DFT results

Formula; Space group; Method; Formation energy [eV per atom]; expt.
ScCoRu; Imma, orthorhombic; revTPSS; -0.3; -
Sm2MgGe2; P4/mbm; DFT (r2SCAN); -0.9; -
AsTeS2; P1, triclinic; r2SCAN+D4; -0.1; -
AgMg2InTe4; I-42m; hybrid DFT (HSE06); -0.7; -
Tl2HfTe3; P21/m, monoclinic; DFT (r2SCAN); -0.7; -
bismuth oxyselenide; I4/mmm, tetragonal; hybrid DFT (HSE06); -0.9; formation enthalpy -438 kJ/mol, or -0.907 eV per atom (give or take 0.035, at 298 K, from decomposition pressures)
calcium monocarbide; C2/m, monoclinic; vdW-DF-cx; -0.1; -
Bi2P2S3; R-3m; optB86b-vdW; -0.1; -
CaCu2Sn2; C2/m; r2SCAN+rVV10; -0.4; -
SmCuSb2; P4/nmm, tetragonal; DFT (r2SCAN); -0.8; -
NbFe4Al8; I4/mmm, tetragonal; DFT (r2SCAN); -0.3; -
gadolinium molybdate; P-421m, tetragonal; DFT (r2SCAN); -2.7; -
Zr4N3; R-3m, rhombohedral; DFT (r2SCAN); -1.7; -
chalcopyrite LiInSe2; I-42d; HSE06+D3; -1.0; -
Ho3Pd3Ga8; Immm; DFT (r2SCAN); -0.8; -
manganese mononitride; R3m, rhombohedral; hybrid DFT (HSE06); -0.1; -
KMn3O6; C2/c, monoclinic; r2SCAN+U; -2.0; -
zinc cyanamide; I-42d, tetragonal; HSE06+D3; -0.1; -
NdGaO3; Pnma; r2SCANh; -3.0; -
Ba3CaGe3; Cmcm, orthorhombic; DFT (r2SCAN); -0.6; -
CsNiI3; P63/mmc, hexagonal; DFT (r2SCAN); -0.9; -
La3GeN; Pm-3m, cubic; r2SCAN+rVV10; -1.1; -
TbFeB; P4/nmm, tetragonal; DFT (r2SCAN); -0.3; -
Zr3Al3C5; P63/mmc; DFT (r2SCAN); -0.7; -
KCu2NbSe4; Ama2, orthorhombic; r2SCAN+rVV10; -0.8; -
Zr2Nb2C3; C2/m, monoclinic; r2SCAN+rVV10; -0.9; -
SrCo2Ge2; I4/mmm, tetragonal; r2SCAN+rVV10; -0.4; -
Ca13Pr2; P-1, triclinic; DFT (r2SCAN); 0.0; -
Y3AlC; Pm-3m, cubic; DFT (r2SCAN); -0.5; -
CaAg2O4; I41/a, tetragonal; r2SCAN+U; -1.2; -
CdSb2F8; C2/c, monoclinic; optB86b-vdW; -2.3; -
ZrGe2; Cmcm; DFT (r2SCAN); -0.6; -